DFT results

Formula	Symmetry	System	Method	Mean atomic volume [Å3/atom]	measured
orthorhombic strontium peroxide (SrO<sub>2</sub>)	Immm	-	r²SCAN	15.2	SrO2 (I4/mmm): volume 13.76 Å³/atom (diffraction)
SrCo2GeO6	P-1	no spin	r2SCAN+U	12.3	-
Li2V3AlC28S8	R-3	-	r²SCAN	12.2	-
ZnWSiN4	Pc	-	r²SCAN	13.1	-
Ba3Sn3N4	P1	-	r²SCAN	25.5	-
orthorhombic Co<sub>13</sub>Lu<sub>3</sub>B<sub>2</sub>	Cmmm	-	r²SCAN	12.5	-
YFeCuGe2	P21/m	-	PBEsol	16.0	-
Ti2Ni3Bi3	P-1	-	r2SCAN+rVV10	19.8	-
monoclinic Zr<sub>3</sub>PbO<sub>2</sub>	Pc	-	r2SCAN+rVV10	17.2	-
orthorhombic AgLi<sub>4</sub>O<sub>3</sub>	Pmmm	-	HSE06	9.8	-
orthorhombic yttrium orthoaluminate	-	-	r²SCAN	10.2	YAlO3 (P63/mmc): volume 12.34 Å³/atom (diffraction)
orthorhombic PbNi<sub>2</sub>Gd<sub>3</sub>	Cmcm	-	r²SCAN	23.9	-